{"formula": "Rh2NiCu5", "sg": "C2/m", "xc": "PET-OMat-S (machine-learned potential)", "remark": "without LO-TO splitting", "highest optical phonon frequency at Γ [1/cm]": 272}
{"formula": "Zn2Cd2S3Se", "sg": "Pmm2", "xc": "GGA-PBEsol", "remark": "without LO-TO splitting", "highest optical phonon frequency at Γ [1/cm]": 302}
{"formula": "Be3HgS4", "sg": "P-43m", "xc": "GGA-PBEsol", "remark": "without LO-TO splitting", "highest optical phonon frequency at Γ [1/cm]": 555}
{"formula": "Nb4Ge3", "sg": "I4/mmm", "xc": "PET-OMat-S (machine-learned potential)", "remark": "without LO-TO splitting", "highest optical phonon frequency at Γ [1/cm]": 241}
{"formula": "AgIn6Sn", "sg": "P4/mmm", "xc": "MACE-MPA-0 (machine-learned potential)", "remark": "without LO-TO splitting", "highest optical phonon frequency at Γ [1/cm]": 108}
{"formula": "RbIrS2", "sg": "P-3m1", "xc": "HISS", "remark": "without LO-TO splitting", "highest optical phonon frequency at Γ [1/cm]": 358}
{"formula": "Ti4Zr4CN", "sg": "C2/m", "xc": "GGA-PBEsol", "remark": "without LO-TO splitting", "highest optical phonon frequency at Γ [1/cm]": 682}
{"formula": "CuAg3", "sg": "Pm-3m", "xc": "LDA", "remark": "without LO-TO splitting", "highest optical phonon frequency at Γ [1/cm]": 202}
{"formula": "Hf3VCo2Ge3", "sg": "Amm2", "xc": "SevenNet-0 (machine-learned potential)", "remark": "without LO-TO splitting", "highest optical phonon frequency at Γ [1/cm]": 267}
{"formula": "C2H6Zn", "sg": "P21/c", "case": "6 GPa", "xc": "r2SCAN+D3(BJ)", "remark": "without LO-TO splitting", "highest optical phonon frequency at Γ [1/cm]": 3178}
{"formula": "In7GaN5Sb3", "sg": "R3m", "xc": "GGA-PBEsol", "remark": "without LO-TO splitting", "highest optical phonon frequency at Γ [1/cm]": 654}
{"formula": "Hf3Zr2VN6", "sg": "P3m1", "xc": "PET-OMAD-S (machine-learned potential)", "remark": "without LO-TO splitting", "highest optical phonon frequency at Γ [1/cm]": 652}
{"formula": "Co2Cu7", "sg": "P-31m", "xc": "GGA-PBEsol", "remark": "without LO-TO splitting", "highest optical phonon frequency at Γ [1/cm]": 253}
{"formula": "Pd2In3Bi", "sg": "Fmm2", "xc": "GGA-PBEsol", "remark": "without LO-TO splitting", "highest optical phonon frequency at Γ [1/cm]": 194}
{"formula": "Pt2Ge3", "sg": "P63/mmc", "xc": "GGA-PBEsol", "remark": "without LO-TO splitting", "highest optical phonon frequency at Γ [1/cm]": 214}
{"formula": "CaS2O5", "sg": "C2/c", "xc": "MACE-MPA-0+D3(BJ) (machine-learned potential)", "remark": "without LO-TO splitting", "highest optical phonon frequency at Γ [1/cm]": 1037}
{"formula": "PbNb6Se16", "sg": "Amm2", "xc": "SevenNet-l3i5 (machine-learned potential)", "remark": "without LO-TO splitting", "highest optical phonon frequency at Γ [1/cm]": 256}
{"formula": "PtAuAs2", "sg": "P-3m1", "xc": "LDA", "remark": "without LO-TO splitting", "highest optical phonon frequency at Γ [1/cm]": 175}
{"formula": "ZrNiGe2", "sg": "P4/nmm", "xc": "MACE-MPA-0 (machine-learned potential)", "remark": "without LO-TO splitting", "highest optical phonon frequency at Γ [1/cm]": 260}
{"formula": "CsRbRhCl4Br2", "sg": "I-4m2", "xc": "GGA-PBEsol", "remark": "without LO-TO splitting", "highest optical phonon frequency at Γ [1/cm]": 323}
{"formula": "SrV10O15", "sg": "Cmce", "case": "+3% uniaxial strain along [010]", "xc": "MACE-MPA-0 (machine-learned potential)", "remark": "without LO-TO splitting", "highest optical phonon frequency at Γ [1/cm]": 529}
{"formula": "Sc5OsPd4", "sg": "P4/mmm", "xc": "HSE", "remark": "without LO-TO splitting", "highest optical phonon frequency at Γ [1/cm]": 330}
{"formula": "Zr5Tl", "sg": "P-62m", "xc": "PET-OMat-S (machine-learned potential)", "remark": "without LO-TO splitting", "highest optical phonon frequency at Γ [1/cm]": 177}
{"formula": "Mn2Hf2CSi2", "sg": "I4/mmm", "xc": "GGA-PBEsol", "remark": "without LO-TO splitting", "highest optical phonon frequency at Γ [1/cm]": 698}
{"formula": "ScWN3", "sg": "R3c", "xc": "PET-OMat-S (machine-learned potential)", "remark": "without LO-TO splitting", "highest optical phonon frequency at Γ [1/cm]": 927}
{"formula": "Mn4CoIr3", "sg": "I4/mmm", "xc": "GGA-PBEsol", "remark": "without LO-TO splitting", "highest optical phonon frequency at Γ [1/cm]": 300}
{"formula": "CrCu5As", "sg": "P4/mmm", "xc": "PET-OMat-S (machine-learned potential)", "remark": "not the ground state; doubtful: it relaxed to a cell whose proportions differ from the given one's by over 8%; without LO-TO splitting", "highest optical phonon frequency at Γ [1/cm]": 238}
{"formula": "MgSn3C4N8", "sg": "R-3m", "xc": "PET-MAD-S 1.6 (machine-learned potential)", "remark": "without LO-TO splitting", "highest optical phonon frequency at Γ [1/cm]": 1922}
{"formula": "Si", "sg": "C2/m", "case": "+3.6% biaxial strain in the (010) plane", "xc": "GFN1-xTB (tight binding)", "remark": "without LO-TO splitting", "highest optical phonon frequency at Γ [1/cm]": 415, "experimental value": "unstrained Si (Fd-3m): highest zone-centre phonon = 520 cm⁻¹ (Raman scattering)"}
{"formula": "WMo3", "sg": "P2/m", "xc": "EAM (force field)", "remark": "without LO-TO splitting", "highest optical phonon frequency at Γ [1/cm]": 279}
{"formula": "CO2", "sg": "P42/mnm", "case": "4 GPa", "xc": "rev-vdW-DF2", "remark": "without LO-TO splitting", "highest optical phonon frequency at Γ [1/cm]": 2341, "experimental value": "CO2 (alpha-CO2 (cubic), Pa-3): highest zone-centre phonon = 2344 cm⁻¹ (film, 65 K, infrared transmission spectroscopy)"}
{"formula": "Ce2CuO4", "sg": "I4/mmm", "xc": "MACE-MPA-0 (machine-learned potential)", "remark": "without LO-TO splitting", "highest optical phonon frequency at Γ [1/cm]": 491}